Calculated properties

- MgAl2Se4 in I-42m, P substituting for Se, 1 in 20: r²SCAN theoretical widest gap near the Fermi level 1.356 eV, theoretical gap between filled and empty levels 1.205 eV
- gallium telluride Ga₂Te₅ in I4/m, substitutional chlorine on the gallium site, on 1 of 8 sublattice sites: GGA-PBEsol theoretical widest gap near the Fermi level 0.310 eV, theoretical gap between filled and empty levels 0.000 eV; vs experiment: Ga2Te5 (I4/m): smallest direct gap 1.36 eV (film, optical absorption corrected for scattering)
- ilmenite-type ZnTiO₃ in R-3, substitutional palladium on the titanium site, on 1 of 8 sublattice sites: HSE theoretical widest gap near the Fermi level 3.696 eV, theoretical gap between filled and empty levels 3.696 eV; vs experiment: undoped ZnTiO3 (R-3): band gap 3.06 eV
- orthorhombic SrSnO₃ in Pnma, substitutional sulfur on the oxygen site (5-fold site), S doping level: 8.33%: HSE theoretical widest gap near the Fermi level 2.531 eV, theoretical gap between filled and empty levels 2.531 eV; vs experiment: undoped SrSnO3 (Pnma): band gap 3.93 eV